Crystal & Space group & Case & Method & Remark & Result & measured \\
\hline
RbCl3 & Pnma & - & r2SCAN+rVV10 & - & atomic volume 29 Å³ per atom & - \\
orthorhombic C$_{2}$CoSc & Amm2 & - & r2SCAN & - & bulk modulus 194 GPa & - \\
HfNI & Pmmn & - & r2SCAN+D4 & - & mass density 7.32 g/cm3 & - \\
orthorhombic AlPSi$_{2}$ & Pmm2 & - & r2SCAN & - & net spin moment 0.0 μB/atom & - \\
tetragonal HfO$_{6}$Pb$_{2}$Ti & P4mm & - & r2SCAN & - & atomic volume 14 Å³ per atom & - \\
Li2S & Pnma & - & r2SCAN & without LO-TO splitting & highest-frequency Γ mode without LO–TO splitting 469 1/cm & Li2S (Fm-3m): highest zone-centre phonon = 373 cm⁻¹ (powder, Raman spectroscopy) \\
monoclinic Be$_{2}$I$_{7}$Li$_{3}$ & C2 & - & HSE06 & - & calculated E$_{g}$ (direct) 4.93 eV; calculated E$_{gap}$ with SO coupling 4.49 eV & - \\
cubic Co$_{2}$GeLi & Fm-3m & compare: mixture & RPBE against the same mixture & - & RPBE energy relative to the mixture of competing phases 48 meV atom⁻¹ & - \\
orthorhombic B$_{2}$CsNbO$_{6}$ & Pmn2$_{1}$ & - & r2SCAN & - & ion-clamped dielectric constant (r²SCAN) 3.23 & - \\
Ba2CuScO4 & P4/mmm & - & r2SCAN & - & mass density 5.47 g/cm3; energy above the convex hull of competing phases -41 meV atom⁻¹; cohesive energy E$_{c}$ 5.72 eV/atom & - \\
hexagonal CoK$_{6}$Se$_{4}$ & P6$_{3}$mc & - & r2SCAN+rVV10 & - & atomic volume 31 Å³ per atom & - \\
rhombohedral Bi$_{2}$Li$_{3}$Pt$_{2}$ & R3m & - & r2SCAN+rVV10, for the best-conducting or the mean polarisation & above a zero of ε1 at 2.46 eV that is too damped to count & lowest plasmon energy for the most conductive or the average polarisation 13.69 eV & - \\
hexagonal gold(I) fluoride (AuF) & P6$_{3}$/mmc & - & r2SCAN & - & net spin moment 0.0 μB/atom & - \\
strontiofluorite (strontium fluoride) & - & - & r2SCAN & - & optical permittivity ε$_{opt}$ 2.16; min. optical phonon freq. 221 1/cm; maximum phonon frequency ω$_{max}$ 388 1/cm & electronic permittivity = 2.08 (square of refractive index, labelled sodium D line) \\
tetragonal Ag$_{2}$GeS$_{4}$Zn & I-42m & - & r2SCAN & - & Fröhlich polaron mass for electrons 0.195 m_0; hole large-polaron effective mass 1.025 m_0; dimensionless Fröhlich parameter α (electrons) 0.39; electron Fröhlich polaron binding energy E$_{pol}$ 13.5 meV; hole Fröhlich coupling constant α 0.83; Fröhlich polaron binding energy for holes 28.7 meV & - \\
trigonal BaBi$_{2}$Mn$_{2}$ & P-3m1 & - & r2SCAN & - & m$_{e}$* 0.66 m_0 & - \\